Computed values

Ca3TeSe2 in P-3m1 was studied in r2SCAN and r2SCAN+rVV10, where its low-frequency dielectric constant equals 11.1. Within r2SCAN, Na2Te2O7 in Imma is found to have a low-frequency dielectric constant of 11.8. Within r2SCAN and PBEsol+U, SmCrS3 in Pnma is found to have a low-frequency dielectric constant of 21.7. Within r2SCAN and HSE06, Zn3MnS4 in P3m1 is found to have a low-frequency dielectric constant of 8.1. Sr6YCr(BO3)6 in R-3 was studied in r2SCAN+U and HSE06, where its low-frequency dielectric constant equals 10.1. KLaP4O12 (potassium lanthanum tetraphosphate) in P21 was studied in r2SCAN, where its low-frequency dielectric constant equals 6.8. Within r2SCAN and r2SCAN+rVV10, Hg3ZrS2Cl6 in P21/c is found to have a low-frequency dielectric constant of 12.5. MoTeS in R3m was studied in r2SCAN and r2SCAN+rVV10, where its low-frequency dielectric constant equals 15.7. Mg2CdTe3 in Cc was studied in r2SCAN and r2SCAN+rVV10, where its low-frequency dielectric constant equals 8.1. Ca2AgGaF8 in Cmmm was studied in r2SCAN, where its low-frequency dielectric constant equals 7.7. K2MnS2 in Ibam was studied in r2SCAN+rVV10 and HSE06, where its low-frequency dielectric constant equals 6.8. FeCN2 (iron(II) carbodiimide) in P63/mmc was studied in r2SCAN+U and HSE06, where its low-frequency dielectric constant equals 10.8. Within r2SCAN and r2SCAN+rVV10, C6H4Cu2N4S2 in P21/c is found to have a low-frequency dielectric constant of 4.7. Within r2SCAN, BaCu2O4 in I41/a is found to have a low-frequency dielectric constant of 12.7. Within r2SCAN, lithium calcium hexafluoroaluminate (LiCAF) is found to have a low-frequency dielectric constant of 6.2. Within r2SCAN, ZnTaO3F in P-1 is found to have a low-frequency dielectric constant of 12.6. When LaNbO4 (C2/c) is measured, the static permittivity is 19.3 (powder, microwave dielectric measurement). Within r2SCAN, LaNbO4 (lanthanum orthoniobate) in P2/c is found to have a low-frequency dielectric constant of 17.6. Within r2SCAN+U and HSE06, SrMn(CO3)2 in R-3 is found to have a low-frequency dielectric constant of 11.3. Sr2HfS4 in Pbam was studied in r2SCAN and r2SCAN+rVV10, where its low-frequency dielectric constant equals 39.7. Within r2SCAN+U and HSE06, CaFe2O4 (monocalcium ferrite) in Pnma is found to have a low-frequency dielectric constant of 20.7. Within r2SCAN+U and HSE06, orthorhombic chromium orthovanadate is found to have a low-frequency dielectric constant of 8.9. Within r2SCAN and HSE06, RbEu(SO4)2 in C2/c is found to have a low-frequency dielectric constant of 8.6. Tl2Zn(H2P2O7)2·2H2O in P-1 was studied in r2SCAN, where its low-frequency dielectric constant equals 8.2. Within r2SCAN+rVV10 and HSE06, NbP2Se6 in P1 is found to have a low-frequency dielectric constant of 13.0.